DFT results

crystal & symmetry & case & method & volume per atom [Å^3/atom] & measured \\
\hline
MgCrTeO₆ & P312 & - & r²SCAN & 10.8 & - \\
SrIrCuZn & R3m & - & r²SCAN+SOC & 21.3 & - \\
La₄SeS₃Po₂ & Cm & - & r²SCAN & 32.0 & - \\
WSnO4 & Pnna & +0.5% biaxial strain in the (001) plane & PET-OMat-S (machine-learned potential) & 14.4 & unstrained WSnO4 (Pnna): volume = 13.65 Å³/atom (diffraction) \\
B2 RhAl & Pm3̄m & (110) biaxial strain, ε = -3% & r²SCAN-L & 12.8 & - \\
TiTaGe & Pmmn & - & r²SCAN & 17.0 & - \\
Ru2NiGa & P4/mmm & - & r²SCAN & 12.8 & - \\
LiMg2Hf3Ir6 & Immm & - & r²SCAN+rVV10 & 15.5 & - \\